[DFT (r2SCAN)] Ru₂MgB₂ (space group No. 127), Pt substituting for Ru, sublattice concentration 1/12: unit-cell edge length a = 6.117 Å, lattice parameter c = 2.861 Å, average distance from the impurity site to the 6 nearest atoms = 2.391 Å, relative change in volume per atom = 1.105 %
[DFT (PBEsol)] Zn₄CdMgO₆, slab cut parallel to the (100) plane, approximately 13 Å in thickness, {001}-oriented in the parent tetragonal frame, nickel in place of the outermost zinc: work function Φ = 5.04 eV
[hybrid DFT (HSE06)] CdCu₂GeS₃Te (space group No. 8), (010) surface plane, 7.9 Å thick film: calculated lowest direct band-gap energy E_dir = 2.418 eV
[HISS] TlLaI, two-dimensional (2D) nanosheet: ionization potential = 4.29 eV
[DFT (r2SCAN)] SnGe₂Si₄ (space group No. 1), Sb substituting for Sn (next to 1 Ge, 1 Si and 2 Sn), sublattice concentration 1/4: unit-cell edge length a = 3.990 Å, cell parameter along the b axis = 6.920 Å, lattice parameter c = 12.02 Å, average distance from the impurity site to the 4 nearest atoms = 2.691 Å, relative change in volume per atom = -0.063 %
[hybrid DFT (HSE06)] Lu₆AsS₄ (space group No. 63): formation enthalpy = -1.74 eV atom⁻¹
[DFT-LDA] Sn₂Zn₃O₇ (space group No. 36), neutral H at an interstitial site, 48-atom host supercell: calculated largest spacing between adjacent energy levels near the Fermi level = 1.043 eV, calculated HOMO-LUMO energy gap ΔE_HL = 0.000 eV
[DFT-LDA] OsRb₂Cl₄Br₂ (space group No. 139) (remark: doubtful: it includes the strain energy of another functional's geometry): formation enthalpy = -1.30 eV atom⁻¹
[r2SCAN+D3(BJ)-ATM] cuprous oxide (space group No. 96): atomic volume = 12.5 Å^3/atom; vs experiment: Cu2O (Pn-3m): volume = 12.96 Å³/atom (diffraction)
[DFT (r2SCAN)] Cu₅Pt₄Co (space group No. 2), (001) surface plane, 11.3 Å thick film: DOS within ~0.2 eV of E_F = 0.578 states/eV per atom, spin polarization near E_F = -27.74 %, highest spin moment of any atom = 2.270 Bohr magnetons
[DFT (r2SCAN)] Ag₂La₅Sb (space group No. 140), Cu substituting for Ag, sublattice concentration 1/8: energy of substitution = 0.16 eV
[HSEsol] Nb₅HfC₄ (space group No. 12), (100) surface plane, 19.9 Å thick film: work function Φ = 4.39 eV
[DFT (r2SCAN)] vanadium aluminum carbide (space group No. 160), (11-20) surface plane, 7.2 Å thick film: work function Φ = 3.74 eV
[DFT (PBEsol)] AuLiC₂ (space group No. 187), (11-20) surface plane, 5.6 Å thick film: ionization potential = 5.76 eV
[LDA (VWN)] Cu₅Mg (space group No. 12): calculated E_gap = 0.00 eV
[DFT (r2SCAN)] InPt₄NiFe₂ (space group No. 69): magnetic moment = 1.04 μB per atom
[r2SCAN+rVV10] SnWS₄ (space group No. 59), two-dimensional (2D) nanosheet, thickness of 2 layers: energy of cleavage = 0.36 J/m^2
[hybrid DFT (HSE06)] A-site-ordered perovskite V₄Cu₃AgO₁₂, neutral vanadium antisite on the Cu site, 40-atom host supercell (remark: doubtful: the cells may be in different spin or electronic states, so their differences needn't come from the stated change): DOS within ~0.4 eV of E_F = 0.003 states/eV per atom
[DFT (r2SCAN)] ordered Zr₀.₅Ti₁.₅Ge (space group No. 107), (100) surface plane, 7.4 Å thick film: work function Φ = 3.81 eV
[DFT (PBEsol)] Mo₂Zr₂C₃ (space group No. 2), Cl substituting for C (next to 3 Mo and 3 Zr), sublattice concentration 1/15: DOS within ~0.4 eV of E_F = 0.437 states/eV per atom
[hybrid DFT (HSE06)] pyrite-type PbO2 (space group Pa-3) (remark: doubtful: the k-mesh, or the interpolation on it, may be too coarse): calculated HOMO-LUMO energy gap ΔE_HL = 0.020 eV
[DFT (PBEsol)] NiCoPdPt₃Si₆ (space group No. 6): polycrystalline transverse sound velocity = 2.694 km s⁻¹, θ_D^el = 380.5 K
[DFT (r2SCAN)] Rh₄YLa₂Sb₃ (space group No. 115), neutral native Rh interstitial, 30-atom host supercell: largest displacement magnitude among host-lattice atoms = 1.355 Å
[EV93] tetragonal silver indium sulfide, Zr substituting for In, Zr doping level: 12.5%: calculated largest spacing between adjacent energy levels near the Fermi level = 1.213 eV, calculated HOMO-LUMO energy gap ΔE_HL = 0.000 eV; vs experiment: undoped AgInS2 (chalcopyrite, I-42d): band gap = 1.9 eV (298 K, low-temperature form)
[hybrid DFT (HSE06)] V3Al (space group Pm-3n), As substituting for Al, 1 in 8 (remark: doubtful: the cells may be in different spin or electronic states, so their differences needn't come from the stated change): DOS within ~0.4 eV of E_F = 0.664 states/eV per atom, spin polarization near E_F = -30.48 %, total magnetic moment per cell = 13.78 Bohr magnetons, highest spin moment of any atom = 1.044 Bohr magnetons
[DFT-LDA] CoRhMnTi (space group No. 216), (110) surface plane, 8.4 Å thick film (remark: doubtful: it includes the strain energy of another functional's geometry): surface energy = 2.46 J/m^2
[DFT (PBEsol)] NaMoF6 (space group Fm-3m): atomic volume = 18.3 Å^3/atom; vs experiment: volume = 17.19 Å³/atom (diffraction)
[PET-OMat-S (machine-learned potential)] Zr5RhZn4 (space group P4/mmm): atomic volume = 18.5 Å^3/atom
[DFT (PBEsol)] B2NP (space group P-4m2), (100) surface, 13.0 Å film: electron affinity (EA) = 4.87 eV
[hybrid DFT (HSE06)] ScB₄ (space group No. 127), (100) surface plane, 13.8 Å thick film: work function Φ = 4.21 eV
[DFT (PBEsol)] pyrite-type GeN₂, Re substituting for Ge, sublattice concentration 1/8 (remark: doubtful: the moment doesn't fit the electron count, so bands are partly filled on this k-mesh): total magnetic moment per cell = 1.873 Bohr magnetons, highest spin moment of any atom = 0.959 Bohr magnetons
[hybrid DFT (HSE06)] Ca2IrPd3Ga4 (space group C222), Sn substituting for Ga (site 1 of 3), 1 in 12: energy of substitution = 0.26 eV